Calculated properties

[DFT-r2SCAN] Zr₄C₃N (Cmmm, #65): crystallographic density Dx = 6.716 g/cc, mean nearest-neighbour distance = 2.338 angstrom, unit-cell parameter a = 6.623 angstrom, unit cell dimension b = 9.360 angstrom, unit-cell parameter c = 3.310 angstrom, average nearest-neighbor distance at the 6-coordinate Zr site = 2.341 angstrom
[HSE06+D3(BJ)] Se₄O₉ (R-3, #148), -3% (0001) biaxial strain, out-of-plane dimension fixed: calculated electronic band gap = 3.39 eV
[WC] ZnPdMgSr (R3m, #160): volume = 23.8 Å^3/atom
[LDA+U] W₄InAlCu₂O₁₆ (C2, #5): electron band mass = 1.75 m_0
[DFT-HSE06] Fr2TlGaCl6 (Fm-3m): formation energy per atom = -1.56 eV/atom
[r²SCAN+D3(BJ)] Sn₂VS₃Se₃ (R3, #146), ε_biax = +2.4% in the (0001) plane: average DOS within approximately ±0.2 eV of the Fermi level = 0.286 states/eV per atom, energy difference ΔE with respect to the unstrained lattice = 11.31 meV/atom, average in-plane stress (σxx + σyy)/2 (tensile > 0) = 3.177 GPa
[DFT-r2SCAN] PtIrW₂ (Pmmm, #47): average DOS within approximately ±0.2 eV of the Fermi level = 0.530 states/eV per atom, average band velocity magnitude at EF = 5.007 10⁵ m/s, free-carrier plasma energy averaged over all directions = 5.848 eV, direction-averaged ρλ = 9.832 10⁻¹⁶ Ω m², structural energy difference relative to the Pmm2 form = 37.15 meV/atom
[PET-MAD-S 1.6 (machine-learned potential)] Ba2Cu3S5 (Cmmm), +3% biaxial strain in the (001) plane (remark: without LO-TO splitting): highest Γ-point phonon frequency = 340 cm-1
[DFT-r2SCAN] Be (P6₃/mmc, #194), +3.6% shear deformation between [0001] and [11-20]: electron-phonon coupling strength λ = 0.179, electron mean free path at 300 K = 61.66 nm [measured: unstrained Be (P63/mmc): electron–phonon coupling constant 0.24 (empirical value)]
[RS-DDH] CdHgS2 (I-42d), +1.5% biaxial strain in the (100) plane: calculated Eg (direct) = 1.067 eV
[SevenNet-0 (machine-learned potential)] Li₃PO₄ (P-43m, #215): volume = 16.4 Å^3/atom [measured: Li3PO4 (Pnma): volume 9.93 Å³/atom (diffraction)]
[DFT-r2SCAN] AlGaNAs (P3m1, #156), 9 GPa: average DOS within approximately ±0.2 eV of the Fermi level = 0.106 states/eV per atom, free-carrier plasma energy averaged over all directions = 2.404 eV, intraband plasma energy for polarisation parallel to the basal plane = 2.612 eV, Drude ħω_p (c-axis component) = 1.921 eV, direction-averaged ρλ = 48.70 10⁻¹⁶ Ω m², bulk resistivity × MFP, basal plane = 39.06 10⁻¹⁶ Ω m²
[DFT-r2SCAN] ZrSc2Pt3Pd3In3 (Imm2), +1% biaxial strain in the (100) plane: lowest zone-center optical phonon frequency (negative if imaginary) = 31.29 cm-1
[DFT-PBEsol] Ba₃S₂Te (P-3m1, #164): volume = 34.8 Å^3/atom
[DFT-PBEsol] CoRuBaAs₂ (I-4m2, #119): lowest zone-center optical phonon frequency (negative if imaginary) = 88.71 cm-1, basal-plane resistivity due to electron-phonon scattering at 300 K = 33.85 μΩ cm, phonon-limited resistivity along the c axis at 300 K = 57.81 μΩ cm, electron-phonon coupling strength λ = 0.344, electron mean free path at 300 K = 5.223 nm
[DFT-PBEsol] Pb2O3 (P21/c), at 8 GPa: volume = 14.3 Å^3/atom [measured: Pb2O3 (P21/c) at ambient pressure: volume 15.28 Å³/atom (diffraction)]